First-principles data

TiCr3Al2C2 [P3m1], -2.4% uniaxial strain along [11-20] / GGA-PBEsol / volume: 11.2 Å³/atom
Na$_{2}$Mg$_{2}$CS [P4mm], +0.75% biaxial strain parallel to (001) / PW91 / mean electron effective mass: 0.18 m_e
Zr$_{2}$CN [Pnma] / PET-MAD-S 1.6 (machine-learned potential) / volume: 12.6 Å³/atom
Co$_{2}$CuAl$_{3}$ [C2/m] / GGA-PBE / lattice constant a: 11.11 Å / lattice constant b: 2.739 Å / lattice constant c: 5.063 Å / density: 5.697 g/cm³ / mean distance to the nearest neighbour: 2.486 Å / β of the conventional cell: 97.01 °
ZnN$_{2}$H$_{4}$Se [P2$_{1}$] / r²SCAN / formation energy: -0.30 eV/atom
cubic Laves phase LuAl$_{2}$ / r²SCAN / lowest optical phonon at the zone centre (negative if imaginary): 126.8 cm⁻¹
PbSe [P6$_{3}$/mmc] / SCAN (remark: doubtful: it includes the strain energy of another functional's geometry) / energy relative to the rocksalt structure: 117.3 meV/atom
Cr$_{3}$Si [Fm-3m], +2% biaxial strain parallel to (110) / GGA-PBE (remark: doubtful) / volume: 12.0 Å³/atom; vs measured: unstrained Cr3Si (Pm-3n): volume = 11.81 Å³/atom (diffraction)
MgCd$_{2}$ZnS$_{4}$ [Pm] / r²SCAN+D4 / volume: 22.9 Å³/atom
NbReSe2Te2 [P3m1] / DFT-LDA (remark: doubtful: it includes the strain energy of another functional's geometry) / formation energy: -0.34 eV/atom
RbYS2 [R-3m], +2% biaxial strain in the (11-20) plane, other dimensions held / GGA-PBE / energy relative to the unstrained cell: 6.467 meV/atom / mean in-plane stress, positive in tension: 1.858 GPa
ordered W$_{0.5}$Mo$_{0.5}$Se$_{2}$ [Pmmn], +0.5% [010] uniaxial strain / MACE-MPA-0+D3(BJ) (machine-learned potential) / volume: 20.7 Å³/atom
CdZnO2 [Pmc21], +1% uniaxial strain along [001] / DFT-LDA / energy relative to the unstrained cell: 0.374 meV/atom / uniaxial stress, positive in tension: 0.913 GPa
Al4P3As [R3m], -1% uniaxial strain along [11-20] / WC / hole mass (harmonic mean over directions): 0.369 m_e
Sr$_{3}$Zr$_{2}$PbO$_{9}$ [P4/mmm] / mBJ / mean electron effective mass: 0.38 m_e
HfWCoSi$_{2}$ [I-4m2], +1.5% biaxial strain parallel to (001) / PET-OMat-S (machine-learned potential) / energy relative to the unstrained cell: 3.783 meV/atom / mean in-plane stress, positive in tension: 2.510 GPa
GdAgW$_{2}$O$_{8}$ [C2/m] / PBE+U / largest spin moment on one atom: 6.840 μB
Bi$_{3}$Sb$_{5}$ [R3m], strained +6.75% in shear between [0001] and [11-20] / PET-OMat-S+D3(BJ) (machine-learned potential) / energy relative to the unstrained cell: 11.16 meV/atom / shear stress: 1.586 GPa
TaNbO5 [Pmn21], +1.5% uniaxial strain along [001] / PET-MAD-S 1.6 (machine-learned potential) / energy relative to the unstrained cell: 2.058 meV/atom / uniaxial stress, positive in tension: 3.118 GPa
TiPd$_{2}$Zn [P4/mmm], +1% biaxial strain parallel to (001) / RPBE / density of states within about 0.2 eV of the Fermi level: 0.945 states/eV per atom / mean Fermi velocity: 2.717 10⁵ m/s / energy relative to the unstrained cell: 1.981 meV/atom / mean in-plane stress, positive in tension: 1.956 GPa
Ba$_{2}$GaTaN$_{4}$ [P4mm] / vdW-DF-C09 (remark: doubtful: it includes the strain energy of another functional's geometry) / formation energy: -1.22 eV/atom
BaFe$_{2}$HfO$_{6}$ [P4/mmm] / PET-OMat-S (machine-learned potential) / lowest optical phonon at the zone centre (negative if imaginary): -239.6 cm⁻¹
TiWO5 [I4mm] / HSE / calculated band gap: 1.88 eV
LaYO$_{3}$ [Pnma] / DFT-LDA / density: 6.276 g/cm³ / mean distance to the nearest neighbour: 2.245 Å / lattice constant a: 6.002 Å / lattice constant b: 8.384 Å / lattice constant c: 5.801 Å / mean distance from the Y site to its 6 nearest neighbours: 2.231 Å; vs measured: a = 6.086, b = 8.511, c = 5.89 Å (powder, diffraction, on the paper's own axes)